Simulation summary

1. cotunnite HfO2 (Pnma): DFT-PBEsol calculated VBM–CBM gap 3.27 eV; vs experiment: HfO2 (P21/c): band gap = 5.9 eV
2. C15 TaV2 (Fd-3m), -1.5% uniaxial strain along [001]: DFT-PBE volume 15.1 Å³/atom; vs experiment: unstrained TaV2 (Fd-3m): volume = 15.29 Å³/atom (diffraction)